First-principles data

PBE run on ellisite (Tl3AsS3) finished: volume per atom = 29.2 A^3/atom; vs measured: volume = 26.41 Å³/atom (diffraction)
r2SCAN+D4 run on (CNCl)(CCl4) (P3m1) finished: volume per atom = 27.1 A^3/atom
r²SCAN run on monoclinic LiBH4 (P21) finished: volume per atom = 8.4 A^3/atom
r²SCAN run on cubic Cs-Rb-Pd compound CsRbPd (F-43m) finished: volume per atom = 46.8 A^3/atom